Calculated properties

RuNb3Ta [Cm] | PBEsol | theoretical energy band gap 0.00 eV
ζ′-SnAu5, Mo_Sn center, 1 in 4 | MS-B86bl (remark: doubtful: it includes the strain energy of another functional's geometry) | substitutional energy 1.77 eV
AgIrZrSc [F-43m], (110) slab, 4.7 Å film | optB88-vdW (remark: doubtful: it includes the strain energy of another functional's geometry) | surface energy σ 1.36 J/m²
RuO2 [Pa-3] | TM | average DOS within approximately ±0.4 eV of the Fermi level 0.510 states/eV per atom
Sn2BiSbTe5 [Cm], (010) surface, 12.4 Å film | TM | ionization energy 4.49 eV
PdMnP [P4/nmm] | r2SCAN | lattice parameter a 3.674 Å | lattice constant c 5.921 Å
Zn3CdMgTe5, (010) slab, about 9 Å thick (on the ordered crystal's own axes), with Se for the outermost Te | PBEsol | mean NN distance 2.519 Å | z_max − z_min of the atomic positions 6.748 Å | distance from a substituted site to the nearest host atom in the film 2.409 Å
Ga2LaSr [P-1], In_Ga center (8-fold site), 1 in 16 | HISS | average DOS within approximately ±0.4 eV of the Fermi level 0.518 states/eV per atom
chalcopyrite CuBSe2 [I-42d], Ge substituting for Cu, 1 in 10 | LDA (remark: doubtful: it includes the strain energy of another functional's geometry) | substitutional energy 3.14 eV
Cu3Ni2Y2 [C2/m], neutral Cu_Y center, 28-atom cell | LDA | average DOS within approximately ±0.4 eV of the Fermi level 0.580 states/eV per atom
Mg5Cu4Zn [P4/mmm] | PBEsol | volume per atom 15.5 A^3/atom
Zr2NbVN4 [P1] | HSE06 | average DOS within approximately ±0.4 eV of the Fermi level 0.171 states/eV per atom
zinc-blende AlAs [F-43m], Bi substituting for As, 3.7% Bi | revPBE0 | theoretical largest energy gap near the Fermi level 2.776 eV | theoretical energy gap between occupied and unoccupied states 2.776 eV [measured: undoped AlAs (F-43m): band gap 2.16 eV (approximate)]
HfNiGe2 [P4/nmm] | HSE06 | theoretical energy band gap 0.00 eV
CuSr2Si2O7 [P-42_1m], N_O center (site 1 of 3), 7.14% N | TASK | theoretical energy gap between occupied and unoccupied states 0.350 eV
ZrHfS3Te [P2/m], neutral Va_Hf center (12-fold site), 24-atom cell | optB88-vdW | theoretical energy gap between occupied and unoccupied states 0.000 eV
Al3Ga4ScN8 [Cm], neutral Ga_Al center (site 2 of 3), 32-atom cell, from the pure elements | r2SCAN+D3(BJ) | energy of formation 1.92 eV
Sn2GaSb [I-42d], (110) slab, 6.7 Å film | optB88-vdW | average DOS within approximately ±0.2 eV of the Fermi level 0.259 states/eV per atom
In2RhLa [Cmcm] | MACE-MPA-0 (machine-learned potential) | volume per atom 23.7 A^3/atom [measured: volume 22.85 Å³/atom (diffraction)]
Cu4Pd5 [I4/mmm], (101) slab, 13.4 Å film | HSE06 (remark: doubtful: it includes the strain energy of another functional's geometry) | surface energy σ 1.52 J/m²
Ir5Mn [Cmmm], (010) slab, 11.4 Å film | HSE06 | theoretical energy band gap 0.00 eV
FeCr2Se4 [C2/m], (010) surface, 7.2 Å film | r2SCAN | work function 5.16 eV
Hg2CdS3 [Cmc2_1], (100) slab, 18.6 Å film | MS1 | theoretical energy band gap 0.98 eV
Cd5MgSTe5 [P3m1], Cl_S center, 1 in 4 | r2SCAN (remark: doubtful: a label or description may not fit the structure that was computed) | average bond length at the dopant site (4 nearest neighbors) 3.030 Å